Simulation summary

Experimentally, V3Si (Pm-3n) has a volume of 13.30 Å³/atom (diffraction). Calculations on cubic V₃Si with DFT (r2SCAN) yield a V/N of 13 Å³/atom. With hybrid DFT (HSE06), we obtain for AuRh7 (space group Fm-3m) a density of states within about 0.2 eV of the Fermi energy of 1.077 states/eV per atom, a VRH shear modulus G of 122.4 GPa, a Hill-averaged Young's modulus of 318.4 GPa, a second-order elastic constant C11 of 400.8 GPa, a second-order elastic constant C12 of 199.3 GPa and a second-order elastic constant C44 of 139.3 GPa. With LDA+U, we obtain for orthorhombic YCrO₃ (remark: not the ground state) a magnetic moment per atom of 0.6 μB per atom. With DFT (LDA), we obtain for trigonal Ge₃Cl₄Br₂ (space group P-3m1) a calculated bandgap energy of 2.2 eV. With DFT (LDA), we obtain for tetragonal TiCoNiAl (space group P4₂22) a calculated bandgap energy of 0.0 eV. With MACE-MPA-0 (machine-learned potential), we obtain for trigonal W₂Co₈NiGa (space group P3m1) (remark: without LO-TO splitting) an ω_max(Γ) of 345 cm^-1. Calculations on orthorhombic KLaHf₂O₆ (space group Amm2) with hybrid DFT (HSE06) yield a calculated minimum direct band gap of 5.386 eV. As measured, BiSeBr (Pnma) has a smallest direct gap of 1.54 eV (film, room-temperature photoluminescence peak). Calculations on trigonal BiSeBr (space group P3m1) with HSEsol yield a calculated minimum direct band gap of 1.809 eV and an optical transition energy (median) of 4.429 eV. With r²SCAN+D3(BJ), we obtain for Ta8SeS3 (space group I4mm) (at 6 GPa) a reflectivity at 589 nm of 54.52 %, a refractive index at 589 nm of 2.896, an extinction coefficient κ (λ = 589 nm) of 3.208, a refractive index at 193 nm of 2.283 and an extinction coefficient κ (λ = 193 nm) of 2.602. With SevenNet-l3i5 (machine-learned potential), we obtain for tetragonal FePt₆Ni (space group P4/mmm) (+1% biaxial strain in the (001) plane) a strain energy E_s of 2.212 meV/atom and an avg. in-plane stress (+ = tension) of 2.345 GPa. Experiment gives SrGeP2O8 (C2/c) a volume of 12.17 Å³/atom (293 K, diffraction). With DFT (PBEsol), we obtain for monoclinic SrGeP₂O₈ (space group C2/m) a V/N of 12 Å³/atom. Calculations on monoclinic MgHg₂Te₃ (space group Cc) with DFT (PBEsol) yield a VRH shear modulus G of 12.96 GPa, a Hill-averaged Young's modulus of 35.05 GPa, a ν_VRH of 0.353, a longitudinal sound velocity v_l (polycrystalline) of 2.950 km s⁻¹ and a polycrystalline transverse sound velocity of 1.407 km s⁻¹. With MACE-MPA-0 (machine-learned potential), we obtain for tetragonal PtNi₂Si₆ (space group I4/mmm) a formation energy from the elements of -0.4 eV/atom. Calculations on cotunnite (PbCl2) (space group Pnma) (+2.25% shear strain between [010] and [100]) with DFT (r2SCAN) (remark: without LO-TO splitting) yield an ω_max(Γ) of 223 cm^-1. With hybrid DFT (HSE06), we obtain for cubic TaCoCu₄ (space group F-43m) a wavenumber of the lowest-lying optical phonon at the Brillouin zone centre (negative if imaginary) of 63.97 cm^-1. Calculations on trigonal Ba₃Sr₂Nb₄O₁₅ (space group P3m1) with TASK yield a calculated bandgap energy of 3.7 eV. Calculations on rhombohedral Sc₄PtAu₂Ga (space group R-3m) (on the lattice of Sc4PtCu2Ga) with vdW-DF-cx yield a density of states within about 0.2 eV of the Fermi energy of 0.665 states/eV per atom. Calculations on trigonal Sb₂CuCS₂ (space group P3m1) with DFT (LDA) (remark: doubtful: it includes the strain energy of another functional's geometry) yield a formation energy from the elements of 0.4 eV/atom. Calculations on tetragonal CoAg₇ (space group I4/mmm) with DFT (PBEsol) yield a V/N of 16 Å³/atom. With DFT (r2SCAN), we obtain for tetragonal MgInAlTe₄ (space group I-4) a formation energy from the elements of -0.7 eV/atom. With TM, we obtain for monoclinic In₂Sb₂S₃Te₃ (space group P2/m) (+1.2% shear strain between [100] and [010]) a calculated bandgap energy of 0.0 eV. Calculations on monoclinic CrWN₂ (space group Cm) (-2.25% biaxial strain in the (001) plane) with DFT (PBEsol) yield a density of states within about 0.4 eV of the Fermi energy of 0.487 states/eV per atom, a maximum local spin moment of 1.885 μB and an avg. in-plane stress (+ = tension) of -15.20 GPa. Calculations on orthorhombic Pt₅Cd (space group Cmmm) with DFT (r2SCAN) yield a density of states within about 0.2 eV of the Fermi energy of 0.884 states/eV per atom. Calculations on orthorhombic La₃LuCo₄Sn₂ (space group Amm2) with SOGGA (remark: doubtful: it includes the strain energy of another functional's geometry) yield a formation energy from the elements of -0.3 eV/atom. With HSEsol, we obtain for orthorhombic Zr₄FeN₂ (space group Cmcm) (spins alternating (001) planes) (remark: doubtful) a maximum local spin moment of 2.313 μB. Calculations on triclinic C₃₀H₂₀OS (space group P-1) with r²SCAN+D3(BJ) yield a calculated bandgap energy of 1.4 eV. Calculations on Ga4NP2As (space group Pmm2) with DFT (r2SCAN) yield a V/N of 18 Å³/atom. With DFT (PBEsol), we obtain for Mg3Cd3S4Se2 (space group P3m1) (-1.5% biaxial strain in the (0001) plane) a V/N of 24 Å³/atom. Calculations on TlAsP2Se6 (space group P21) (on the lattice of TlAsP2S6) with MN15 yield a calculated minimum direct band gap of 2.850 eV. Calculations on C6H4BCl3N2Se (space group C2/m) (at 6 GPa) with DFT (LDA) yield a calculated minimum direct band gap of 1.269 eV. Calculations on Ag6Co (space group R-3) with EAM (force field) yield a bulk modulus of 115 GPa. Calculations on trigonal NbTi₂Si₂C₅ (space group P3m1) with SOGGA11 yield a density of states within about 0.2 eV of the Fermi energy of 0.383 states/eV per atom.